Simulation summary

| Crystal | Symmetry | System | expt. | Theory | Remark | Result |
|---|---|---|---|---|---|---|
| Co2TeO6 | P-31m | - | - | r2SCAN+U | - | volume 9.3 Å³/atom |
| W6NbMnSr24N32 | P1 | gap: own, wavelength: 589, thickness: 500 | - | r2SCAN with independent particles and r2SCANh's gap, where absorption reaches 1 per μm | 0.52 eV above the gap | photon energy at which absorption reaches 1 per μm 2.16 eV |
| Al8Ba2S13 | Pm | - | - | r²SCAN | - | shear modulus 22 GPa; Young's modulus 55 GPa |
| Zr2SiAsS2 | P-4m2 | - | - | r²SCAN | - | net moment 0.00 μB/atom |
| CuRb2Cl3 | Pnma | - | - | derived from HSE06, and from the study of self-trapping (r2SCAN, with the carrier's self-interaction removed), with any spin-orbit correction | - | computed band gap, with any spin-orbit shift, less the depth of the self-trapped hole's level 2.38 eV |
| BiSe | R-3m | - | - | r2SCAN+D4 | - | bulk modulus 32 GPa |
| calcium ferrite-type TiScNaO4 | - | - | - | r²SCAN | - | energy of formation -3.24 eV/atom |
| NaH | Pm-3m | - | NaH (Fm-3m): volume = 14.53 Å³/atom (diffraction) | r2SCAN+rVV10 | - | volume 12.3 Å³/atom |
| FeNi15Ga2Sb2 | R-3m | (10-11) surface | - | r²SCAN | - | surface energy 1.79 J/m2 |
| InCd2LiSe2S2 | Pmc21 | - | - | r2SCAN+rVV10 | - | net moment 0.00 μB/atom |
| AlPt2Mg | Fm-3m | - | - | r²SCAN | - | computed band gap 0.00 eV |
| Sr8Ca8Y7Ru8O45(BO3) | P1 | - | - | HSE06 | - | computed band gap 2.32 eV |
| Ti4BaO9 | Pmmn | - | - | r²SCAN | - | energy of formation -3.39 eV/atom |
| Cu3PS4 | I-42m | - | - | DD-r2SCANH with spin-orbit coupling | - | computed band gap 1.98 eV |
| GaIn3N4 | Pmn21 | - | - | DD-RSH-CAM with spin-orbit coupling | - | computed band gap 1.13 eV |
| Pb2O3 | R-3 | - | - | HSE06 | - | computed band gap 2.65 eV |